Simulation summary

## Al2CS [P-4m2], Sn_Al, 1 in 16
r2SCAN results
calculated width of the largest electronic gap close to E_F: 0.677 eV
calculated highest occupied to lowest unoccupied eigenvalue gap: 0.000 eV

## B-niobium(V) oxide, Ge_Nb, 1 in 8
r²SCAN+D3(BJ)-ATM results
substitution energy E_sub: 6.47 eV

## CaLa3Pd12 [P4/mmm], neutral Pd vacancy (site 5 of 5), 32-atom cell, from the pure elements
r2SCAN results
formation enthalpy: 1.18 eV

## Co2Al3 [I4/mmm], Cu substituting for Co, 1 in 10
LDA results
remark: doubtful: it includes the strain energy of another functional's geometry
substitution energy E_sub: 1.02 eV

## CdHgZn2Te4 [Pm], Bi_Te (next to 2 Cd, 1 Hg and 1 Zn), 1 in 16
HSE06 results
calculated width of the largest electronic gap close to E_F: 0.818 eV
calculated highest occupied to lowest unoccupied eigenvalue gap: 0.000 eV

## Pd12Au3Sb [P4/mmm], Pt_Au (site 1 of 2), 1 in 6
MACE-MPA-0 (machine-learned potential) results
substitution energy E_sub: 0.13 eV

## (100) YCo2Ga2 surface [I4/mmm], 8.0 Å film
HSE06 results
remark: doubtful: it includes the strain energy of another functional's geometry
surface energy per unit area: 2.00 J/m^2

## (10-10) YbAuSb surface [P63mc], 8.1 Å film
HSE06 results
remark: doubtful: it includes the strain energy of another functional's geometry
surface energy per unit area: 0.89 J/m^2

## PbO [Fm-3m]
SCAN results
mean atomic volume: 17.7 Å³/atom
experiment: PbO (P4/nmm): volume = 19.64 Å³/atom (2 K, diffraction)

## Sn5PbO8 [P-1]
LDA results
formation energy from the elements: -1.54 eV per atom

## Y2SiS [I41/amd]
SevenNet-l3i5 (machine-learned potential) results
formation energy from the elements: -1.41 eV per atom

## Zr2TiGa2 [P4/mbm]
PBEsol+DMFT results
largest screened d-shell local moment in the paramagnetic phase: 0.712 μB
largest instantaneous d-shell moment m_inst: 1.724 μB
quasiparticle mass enhancement: 1.386